First-principles data

O'3-NaNiO2, +1.5% (001) biaxial strain by r²SCAN → volume 9.9 Å³/atom; vs experimental value: unstrained NaNiO2 (C2/m): volume 9.98 Å³/atom (diffraction)
La4CoAg2 intermetallic in C2/m, 6 GPa by PET-OMat-S (machine-learned potential) → volume 24.8 Å³/atom
rutile VO2 in P42/mnm, -1.2% uniaxial strain along [110] by SevenNet-l3i5 (machine-learned potential) (remark: doubtful: it relaxed to a cell whose proportions differ from the given one's by over 8%) → energy relative to the unstrained cell 1.736 meV/atom, uniaxial stress, positive in tension -4.559 GPa
Ag5Ge (silver germanide) in Amm2 by GGA-PBEsol → energy of formation 0.05 eV/atom
NiAgB2F8 in P-3m1, on the lattice of PdAgB2F8 by GGA-PBEsol → net moment 0.10 μB/atom
Ti4MoCu3 intermetallic in P4/mmm, -1.6% uniaxial deformation along [100] by r²SCAN → density of states within about 0.2 eV of the Fermi level 0.786 states/eV per atom, spin polarisation near the Fermi level 1.89 %, largest spin moment on one atom 0.756 μB, energy relative to the unstrained cell 1.736 meV/atom, uniaxial stress, positive in tension -1.896 GPa
antiperovskite Li3SeH, +1% (111) biaxial strain by SG4 → calculated smallest direct gap 3.873 eV
CuPtNi2Al2 in Amm2, +0.8% uniaxial strain along [001] by GGA-PBEsol → density of states within about 0.2 eV of the Fermi level 0.436 states/eV per atom, energy relative to the unstrained cell 0.387 meV/atom, uniaxial stress, positive in tension 1.109 GPa
CrCuPd6 intermetallic in P4/mmm by DFT-LDA (remark: not the ground state) → density of states within about 0.2 eV of the Fermi level 1.422 states/eV per atom, spin polarisation near the Fermi level 34.91 %, largest spin moment on one atom 2.259 μB
Ca2In6Cd in P-3m1 by GGA-PBEsol → energy of formation -0.30 eV/atom
Sr2Mg2SiGe in Pmc2_1, lattice parameters set to Ba2Mg2SiGe values by HSE → onset of strong absorption (10 per μm) 1.435 eV, reflectance at 589 nm 53.42 %, refractive index at 589 nm 4.904, extinction coefficient at 589 nm 2.693, refractive index at 193 nm 0.699, extinction coefficient at 193 nm 1.694
Mn2Ni3 in R-3m, -1.2% biaxial strain in the (10-10) plane by GGA-PBEsol → volume 10.2 Å³/atom
Mg2Be3SSe4 in R3m by HSE → calculated smallest direct gap 3.711 eV
TiPdPb intermetallic in F-43m by EAM (force field) → volume 23.6 Å³/atom
ScFeC2 (scandium iron carbide) in Amm2, -0.8% (001) biaxial strain by DFT-LDA → mean in-plane stress, positive in tension -2.458 GPa
Ag3CuAl6 intermetallic in P3m1 by EAM (force field) → lowest optical phonon at the zone centre (negative if imaginary) -31.47 cm⁻¹